compound	symmetry	system	experimental value	method	remark	electron affinity [eV]
beta-Ge3N4	P63/m	(0001) surface, 7.7 Å film	-	GGA-PBE	-	5.0
ordered In<sub>0.5</sub>Ga<sub>0.5</sub>Se	P3m1, trigonal	2D sheet, 4-layer stack	-	PBE+D3(BJ)	-	4.8
ordered In<sub>0.5</sub>Ga<sub>0.5</sub>Sb	P3m1, trigonal	(11-20) surface plane, 4.5 Å thin film	-	PBE+D3	-	3.7
Al<sub>3</sub>In<sub>3</sub>Se<sub>4</sub>S<sub>2</sub>	-	2D sheet	-	r²SCAN	doubtful	4.0
CdAs	Pbca, orthorhombic	(010) surface plane, 7.8 Å thin film	-	rev-vdW-DF2	-	4.1
h-MgO	P63/mmc	(11-20) surface, 8.8 Å film	MgO (Fm-3m): electron affinity = 1 eV	HSE06@PBE	-	2.0
MgHgZnTe3	Imm2	(100) surface, 6.7 Å film	-	HSE06@PBE	-	3.6
tetradymite-type Sb2SeTe2	R-3m	sheet, 1 layer	-	DFT-LDA	-	4.6
ordered Mg<sub>0.25</sub>Cd<sub>0.25</sub>Zn<sub>0.5</sub>S	P3m1, trigonal	(11-20) surface plane, 7.8 Å thin film	-	PBE+D3(BJ)	-	3.7
ZrSSe	P3m1, trigonal	2D sheet, layer number N = 1	-	HSE06@PBE	doubtful	4.8
ordered Al<sub>0.25</sub>Ga<sub>0.75</sub>Te<sub>0.5</sub>Se<sub>0.5</sub>	-	2D sheet	-	PBE0@PBE	doubtful	3.0
BN	P-6m2, hexagonal	2D sheet, layer number N = 1	BN (cubic, F-43m): electron affinity = -0.3 eV	PBE0@PBE	-	0.7
Mg<sub>2</sub>ZnO<sub>3</sub>	Immm, orthorhombic	(001) surface plane, 18.2 Å thin film	-	HSE	-	2.4
zinc-blende AlAs	F-43m, cubic	(110) surface plane, 4.0 Å thin film	AlAs (zincblende, F-43m): electron affinity = 3.5 eV (298 K)	r²SCAN	-	3.6
ZrS<sub>2</sub>	P2<sub>1</sub>/c, monoclinic	(001) surface plane, 6.2 Å thin film	-	GGA-PBEsol	-	5.2
GaScO<sub>3</sub>	P3m1, trigonal	2D sheet, layer number N = 1	-	PBE+D3(BJ)	doubtful	4.6
3R-WS<sub>2</sub>	R3m, rhombohedral	2D sheet, 2-layer stack	-	HSE06@PBE	doubtful	3.6
BiSbSe<sub>2</sub>Te	-	neutral Bi-on-Te antisite defect (BiTe) (next to 4 Bi and 2 Sb) in a sheet, cell size N<sub>atoms</sub> = 20	-	GGA-PBE	-	5.0
BaCdSbF	P4/nmm, tetragonal	(100) surface plane, 7.0 Å thin film	-	HSE06@PBE	-	2.6
MgBrI	P3m1, trigonal	2D sheet, layer number N = 1	-	DFT-LDA	-	2.8
Ga<sub>2</sub>AlNP<sub>2</sub>	Imm2, orthorhombic	(100) surface plane, 7.2 Å thin film	-	PW91	-	4.5
wurtzite InSb	P6<sub>3</sub>mc, hexagonal	(11-20) surface plane, 9.2 Å thin film	InSb (F-43m): electron affinity = 4.59 eV	GGA-PBE	-	3.7
WSeTe	R3m, rhombohedral	2D sheet, 2-layer stack	-	r²SCAN+D3(BJ)	doubtful	3.3
YAlO<sub>3</sub>	R-3c, rhombohedral	(11-20) surface plane, 10.5 Å thin film	-	GGA-PBEsol	-	2.5